Computed values

- rock-salt NbC: r²SCAN V/N 11.2 Å³ per atom; vs measured: volume 11.16 Å³/atom (diffraction)
- Cd4ZnSe3STe (No. 5), Imm2-type order, 20% pairs of dissimilar atoms: r²SCAN V/N 28.0 Å³ per atom
- NbW3SSe7 (No. 156): GFN1-xTB (tight binding) V/N 18.3 Å³ per atom
- GaAlSTeSe (No. 1): r²SCAN V/N 26.8 Å³ per atom
- TiRu5Al4 (No. 123): r²SCAN V/N 13.5 Å³ per atom
- YSc2Al2N5 (No. 160), under biaxial strain of -3% in the (0001) plane: SevenNet-0 (machine-learned potential) V/N 10.5 Å³ per atom
- PdAs2O6 (No. 162), under biaxial strain of +1% in the (10-10) plane: PET-MAD-S 1.6 (machine-learned potential) V/N 10.7 Å³ per atom
- Y3In2N5 (No. 71): r²SCAN V/N 13.9 Å³ per atom
- RuPtPdSi3 (No. 99): LDA V/N 13.3 Å³ per atom
- FeIr2Al4 (No. 139): r²SCAN-L V/N 14.4 Å³ per atom
- C14H14Cl2N2O4Pt (No. 15): HSE06+D3 V/N 10.9 Å³ per atom; vs measured: volume 10.99 Å³/atom (150 K, diffraction)
- Li2Ga2Se3Te (No. 5): SevenNet-0 (machine-learned potential) V/N 25.6 Å³ per atom
- MgCu2SiSe4 (No. 121): PBEsol V/N 21.7 Å³ per atom; vs measured: MgCu2SiSe4 (Pmn21): volume 21.98 Å³/atom (293 K, diffraction)
- Ti4NbMo5 (P4/mmm): PET-OMat-S (machine-learned potential) V/N 16.0 Å³ per atom
- Ti6Cr5Al (No. 71): SevenNet-0 (machine-learned potential) V/N 14.3 Å³ per atom
- NaNbWO6 (No. 113), under biaxial strain of +0.5% in the (001) plane: PET-MAD-S 1.6 (machine-learned potential) V/N 12.5 Å³ per atom
- BeZn3Se4 (No. 121): LDA V/N 20.1 Å³ per atom
- BaSrZn2 (No. 160): MACE-MPA-0 (machine-learned potential) V/N 37.4 Å³ per atom
- Cs2SeI6 (No. 225): N12 V/N 44.3 Å³ per atom
- Ir8Ge (No. 139), under biaxial strain of +2% in the (110) plane: PET-OMat-S (machine-learned potential) V/N 14.8 Å³ per atom
- Hf2Zr2S7Se (No. 156), under uniaxial strain of -1% in the [0001] direction: rev-vdW-DF2 V/N 22.3 Å³ per atom
- Ti2Nb3Ru5 (No. 123): r²SCAN V/N 15.2 Å³ per atom
- Zn3CdHg2S6 (No. 1): HSE06 V/N 22.7 Å³ per atom
- A15 V3Co: r²SCAN+rVV10 V/N 12.2 Å³ per atom
- YCo2Ga2 (No. 139): r²SCAN V/N 15.9 Å³ per atom
- AgCo4 (No. 87), under biaxial strain of +1.5% in the (001) plane: EAM (force field) V/N 12.6 Å³ per atom
- Sc2Nb2Fe2SiGe3 (Cm), -0.75% biaxial strain in the (100) plane: r²SCAN V/N 15.7 Å³ per atom
- Pb2Mg2SSe3 (No. 99), under 4.5 GPa: SevenNet-l3i5 (machine-learned potential) V/N 23.3 Å³ per atom
- PtCd4 (No. 68): MS-B86bl (remark: doubtful) V/N 24.1 Å³ per atom
- CrVO4 (No. 65): PET-OMat-S (machine-learned potential) V/N 10.2 Å³ per atom; vs measured: CrVO4 (Cmcm): volume 11.38 Å³/atom (diffraction)
- FeGe2 (No. 140), under uniaxial strain of -0.75% in the [001] direction: r²SCAN V/N 14.3 Å³ per atom
- zinc-blende CdSe (F-43m), +2.4% biaxial strain in the (110) plane: r²SCAN V/N 29.6 Å³ per atom; vs measured: unstrained CdSe (P63mc): volume 28.05 Å³/atom (diffraction)